Within DFT-r2SCAN, InMnNi2 (space group No. 139) is found to have a magnetic moment per atom of 1.23 μB/atom. Measurements on InMnNi2 (Fm-3m) find a saturation moment per atom of 1.028 μB (5 K, SQUID magnetometry).
V3O7 (space group No. 15) was studied in r2SCAN+U, where its magnetic moment per atom equals 0.10 μB/atom.
Within DFT-r2SCAN, UPdPt6 (space group P4/mmm) is found to have a magnetic moment per atom of 0.00 μB/atom.
Within DFT-r2SCAN, In4MnPbS8 (space group No. 160) is found to have a magnetic moment per atom of 0.00 μB/atom.